Calculated properties

Within hybrid DFT (HSE06), La2NiRuO6 (space group P21/c) is found to have a calculated E$_g$ of 1.75 eV.
Ba2SbTe (space group C2/m) was studied in DFT (r2SCAN), where its magnetic moment per atom equals 0.00 Bohr magnetons per atom.
Within r2SCAN+rVV10, F3 K1 Pb1 (space group R3c, No. 161) is found to have a heat of formation of -2.72 eV/atom.
Within DFT (PBEsol), Z-phase CrNbN is found to have a V/N of 10.9 Å³ per atom. As measured, CrNbN (P4/nmm) has a volume of 11.36 Å³/atom (diffraction).
Be1 Cs2 Mn2 Se4 (space group P4$_2$/mcm, No. 132) was studied in r2SCAN+rVV10, where its heat of formation equals -1.18 eV/atom.
F3 Li1 Pb1 (space group R3c, No. 161) was studied in DFT (r2SCAN), where its density equals 7.34 g/cc, its ΔE vs. competing phases equals 10 meV per atom and its cohesive energy of the solid equals 4.20 eV/atom.
C3 Ca2 (space group Pnnm, No. 58) was studied in DFT (r2SCAN), where its heat of formation equals -0.25 eV/atom.
Within DFT (r2SCAN), Na3 Sb7 (space group P6$_3$mc, No. 186) (spin polarization neglected) is found to have a heat of formation of -0.21 eV/atom.
Within hybrid DFT (HSE06), Br2 F1 La1 (space group P6$_3$/mmc, No. 194) is found to have a calculated E$_g$ of 4.94 eV.
Within DFT (r2SCAN), Cs2 Hg3 In1 (space group R$\bar{3}$m, No. 166) is found to have a V/N of 35.5 Å³ per atom.
Within r2SCAN+rVV10, Ag1 Te2 Y1 (space group P3m1, No. 156) is found to have a heat of formation of -1.05 eV/atom.
Within G0W0@r2SCAN, Mg2GeO4 (space group Fd-3m) (start: r²SCAN) is found to have a minimum over k of E$_c$(k) − E$_v$(k) in r2SCAN-based G0W0 of 6.58 eV and a smallest vertical gap minus band gap by single-shot GW on r2SCAN orbitals of 0.00 eV. When Mg2GeO4 (spinel, Fd-3m) is measured, the optical gap is 5.1 eV (film, spectroscopic ellipsometry).
Within DFT (r2SCAN), B1 Mo3 (space group P422, No. 89) is found to have a compression modulus of 277 GPa.
Ca2PbCl6 (space group P-6) was studied in DD-RSH-CAM with spin-orbit coupling, where its calculated lowest direct band-to-band transition energy minus band gap in DD-RSH-CAM equals 0.00 eV.
Within DFT (r2SCAN), cubic perovskite SrCoO3 (space group Pm-3m) is found to have a maximum local magnetic moment of 2.28 μB, a μ_0M_s of 0.64 T, an absolute value of the spin polarization at E$_F$ of 62 % and an energy change from FM to the most stable non-FM ordering of 35 meV per magnetic atom. Experimentally, SrCoO3 (Pm-3m) has an ordered moment of 2.5 μB (cubic perovskite, single crystal, for Co, high-pressure synthesis) and a net moment of 0.5 μB/atom (on a bulk sample).
Within DFT (r2SCAN), H7 Na3 Ru1 (space group Imm2, No. 44) is found to have a net Bader charge of hydrogen of -0.42 e.
Within DFT (r2SCAN), Fe1 Mn1 O4 Y1 (space group C2/m, No. 12) is found to have a maximum local magnetic moment of 3.75 μB, a μ_0M_s of 0.00 T and an energy change from FM to the most stable non-FM ordering of -199 meV per magnetic atom.
Within r2SCAN+U, Fe4 Li1 Mn1 O8 (space group C2/m, No. 12) is found to have a heat of formation of -1.83 eV/atom.
Within DD-RSH-CAM with spin-orbit coupling, ordered TlI$_{0.5}$Br$_{0.5}$ (space group R$\bar{3}$m, No. 166) is found to have a calculated lowest direct band-to-band transition energy minus band gap in DD-RSH-CAM of 0.00 eV.
As1 Mn1 Rb1 (space group P4/nmm, No. 129) was studied in DFT (PBE), where its magnetic moment per atom equals 0.00 Bohr magnetons per atom.
Br3 Rb1 (space group Pnma, No. 62) was studied in r2SCAN+rVV10, where its V/N equals 34.0 Å³ per atom.
K2Mo3As3 (space group P-6m2) was studied in DFT (PBE), where its magnetic moment per atom equals 0.00 Bohr magnetons per atom.
Within DFT (PBE), Au1 Y1 (space group Pnma, No. 62) is found to have a heat of formation of -0.90 eV/atom.
NaBaAg2Te4 (space group P4mm) was studied in r2SCAN+rVV10, where its heat of formation equals -0.80 eV/atom.